Computed values

GGA-PBEsol gives MnFe5Al4 (P4/mmm) (remark: doubtful) an elastic constant C44 of 162.1 GPa, a Poisson's ratio (Hill average) of 0.253, a longitudinal speed of sound in a polycrystal of 7.416 km/s, a transverse speed of sound in a polycrystal of 4.267 km/s and an elastic Debye temperature of 629.2 K.
MACE-MPA-0 (machine-learned potential) gives CsMg4PAs2 (P4/mmm) an elastic constant C44 of 7.35 GPa, a Poisson's ratio (Hill average) of 0.228, a longitudinal speed of sound in a polycrystal of 3.533 km/s, a transverse speed of sound in a polycrystal of 2.098 km/s and an elastic Debye temperature of 230.8 K.
PET-OMAD-S+D3(BJ) (machine-learned potential) gives MgHgCdS3 (P3m1) an elastic constant C44 of 12.67 GPa, a Poisson's ratio (Hill average) of 0.394, a longitudinal speed of sound in a polycrystal of 4.007 km/s, a transverse speed of sound in a polycrystal of 1.677 km/s and an elastic Debye temperature of 197.3 K.
MACE-MPA-0 (machine-learned potential) predicts that KIrS2 (R-3m) has an elastic constant C44 of 26.31 GPa, a Poisson's ratio (Hill average) of 0.271, a longitudinal speed of sound in a polycrystal of 4.386 km/s, a transverse speed of sound in a polycrystal of 2.457 km/s and an elastic Debye temperature of 296.2 K.
MACE-MPA-0 (machine-learned potential) predicts that Pt4Ni4Ga (I4/mmm) has an elastic constant C44 of 114.5 GPa, a Poisson's ratio (Hill average) of 0.335, a longitudinal speed of sound in a polycrystal of 4.674 km/s, a transverse speed of sound in a polycrystal of 2.327 km/s and an elastic Debye temperature of 327.2 K.
PET-OMat-S (machine-learned potential) gives Lu2S2Te (P-3m1) an elastic constant C44 of 36.57 GPa, a Poisson's ratio (Hill average) of 0.352, a longitudinal speed of sound in a polycrystal of 3.673 km/s, a transverse speed of sound in a polycrystal of 1.755 km/s and an elastic Debye temperature of 200.2 K.
r²SCAN predicts that BaPt (P63/mmc) has an elastic constant C44 of 15.93 GPa, a Poisson's ratio (Hill average) of 0.344, a longitudinal speed of sound in a polycrystal of 2.967 km/s, a transverse speed of sound in a polycrystal of 1.445 km/s and an elastic Debye temperature of 154.7 K.
r²SCAN predicts that CaCu (Pm-3m) (on the lattice of CaZn) has an elastic constant C44 of 14.87 GPa, a Poisson's ratio (Hill average) of 0.258, a longitudinal speed of sound in a polycrystal of 3.696 km/s, a transverse speed of sound in a polycrystal of 2.110 km/s and an elastic Debye temperature of 240.7 K.
r²SCAN gives ScPdLiAl (F-43m) (with the lattice vectors of ScNiLiAl) an elastic constant C44 of 79.85 GPa, a Poisson's ratio (Hill average) of 0.308, a longitudinal speed of sound in a polycrystal of 6.504 km/s, a transverse speed of sound in a polycrystal of 3.425 km/s and an elastic Debye temperature of 467.1 K.
GGA-PBEsol gives PbTe (P63/mmc) an elastic constant C44 of 38.73 GPa, a Poisson's ratio (Hill average) of 0.293, a longitudinal speed of sound in a polycrystal of 2.931 km/s, a transverse speed of sound in a polycrystal of 1.587 km/s and an elastic Debye temperature of 162.8 K. Experimentally, PbTe (Fm-3m) has a Poisson's ratio of 0.28 (300 K, from measured sound speeds, ultrasonic pulse-echo), a longitudinal speed of sound of 2910 m/s (300 K, ultrasonic pulse-echo), a transverse speed of sound of 1610 m/s (300 K, ultrasonic pulse-echo) and a Debye temperature of 130 K (calorimetric, average over 20-260 K).
PET-MAD-S 1.6 (machine-learned potential) gives Rb2SiH5F (I4mm) an elastic constant C44 of 8.05 GPa, a Poisson's ratio (Hill average) of 0.282, a longitudinal speed of sound in a polycrystal of 3.395 km/s, a transverse speed of sound in a polycrystal of 1.871 km/s and an elastic Debye temperature of 249.6 K.
DFT-LDA predicts that MnSi (Pm-3m) has an elastic constant C44 of 135.6 GPa, a Poisson's ratio (Hill average) of 0.301, a longitudinal speed of sound in a polycrystal of 7.966 km/s, a transverse speed of sound in a polycrystal of 4.248 km/s and an elastic Debye temperature of 646.7 K. Experiment gives MnSi (P213) a Debye temperature of 660 K (single crystal, from elastic constants, from measured low-temperature elastic constants).
GGA-PBEsol gives cubic CsPbBr3 (Pm-3m) an elastic constant C44 of 4.05 GPa, a Poisson's ratio (Hill average) of 0.322, a longitudinal speed of sound in a polycrystal of 2.643 km/s, a transverse speed of sound in a polycrystal of 1.356 km/s and an elastic Debye temperature of 131.8 K. Experiment gives CsPbBr3 (Pm-3m) a C44 of 2.45 GPa (at 420 K, by inelastic neutron scattering, on a single crystal).
SevenNet-l3i5 (machine-learned potential) gives ZrRhAl5 (P4/mmm) an elastic constant C44 of 52.41 GPa, a Poisson's ratio (Hill average) of 0.333, a longitudinal speed of sound in a polycrystal of 5.931 km/s, a transverse speed of sound in a polycrystal of 2.969 km/s and an elastic Debye temperature of 382.5 K.
PET-OMAD-S (machine-learned potential) gives Ga2Al4AsBi5 (P3m1) an elastic constant C44 of 19.23 GPa, a Poisson's ratio (Hill average) of 0.292, a longitudinal speed of sound in a polycrystal of 3.387 km/s, a transverse speed of sound in a polycrystal of 1.835 km/s and an elastic Debye temperature of 195.7 K.
PET-OMat-S (machine-learned potential) predicts that Sc2Co3Si (P63/mmc) has an elastic constant C44 of 48.65 GPa, a Poisson's ratio (Hill average) of 0.304, a longitudinal speed of sound in a polycrystal of 6.288 km/s, a transverse speed of sound in a polycrystal of 3.337 km/s and an elastic Debye temperature of 464.9 K.
MACE-MPA-0 (machine-learned potential) gives BaMgAg2Nb2O8 (P-3) an elastic constant C44 of 21.17 GPa, a Poisson's ratio (Hill average) of 0.361, a longitudinal speed of sound in a polycrystal of 4.473 km/s, a transverse speed of sound in a polycrystal of 2.085 km/s and an elastic Debye temperature of 281.4 K.
PET-OMat-S (machine-learned potential) predicts that Ru2FeNiAl4 (P4mm) has an elastic constant C44 of 115.0 GPa, a Poisson's ratio (Hill average) of 0.272, a longitudinal speed of sound in a polycrystal of 6.536 km/s, a transverse speed of sound in a polycrystal of 3.660 km/s and an elastic Debye temperature of 518.5 K.
SG4 predicts that SnPb2Si13 (P-42m) has an elastic constant C44 of 52.13 GPa, a Poisson's ratio (Hill average) of 0.269, a longitudinal speed of sound in a polycrystal of 5.714 km/s, a transverse speed of sound in a polycrystal of 3.214 km/s and an elastic Debye temperature of 376.9 K.
MACE-MPA-0 (machine-learned potential) predicts that Li2AgAsI6 (R-3) has an elastic constant C44 of 4.25 GPa, a Poisson's ratio (Hill average) of 0.319, a longitudinal speed of sound in a polycrystal of 2.306 km/s, a transverse speed of sound in a polycrystal of 1.190 km/s and an elastic Debye temperature of 123.3 K.
PET-MAD-S 1.6 (machine-learned potential) predicts that Pd5PbAs (P4/mmm) has an elastic constant C44 of 44.77 GPa, a Poisson's ratio (Hill average) of 0.348, a longitudinal speed of sound in a polycrystal of 4.001 km/s, a transverse speed of sound in a polycrystal of 1.930 km/s and an elastic Debye temperature of 252.4 K.
PET-OMAD-S (machine-learned potential) predicts that Au2AgSn4 (R-3m) has an elastic constant C44 of 15.22 GPa, a Poisson's ratio (Hill average) of 0.407, a longitudinal speed of sound in a polycrystal of 3.051 km/s, a transverse speed of sound in a polycrystal of 1.207 km/s and an elastic Debye temperature of 142.3 K.
SevenNet-0 (machine-learned potential) predicts that HgPbF6 (P-3) has an elastic constant C44 of 12.68 GPa, a Poisson's ratio (Hill average) of 0.191, a longitudinal speed of sound in a polycrystal of 1.908 km/s, a transverse speed of sound in a polycrystal of 1.179 km/s and an elastic Debye temperature of 145.7 K.
MACE-MPA-0 (machine-learned potential) predicts that LaPt2Zn2 (I4/mmm) has an elastic constant C44 of 21.55 GPa, a Poisson's ratio (Hill average) of 0.393, a longitudinal speed of sound in a polycrystal of 3.305 km/s, a transverse speed of sound in a polycrystal of 1.387 km/s and an elastic Debye temperature of 172.6 K.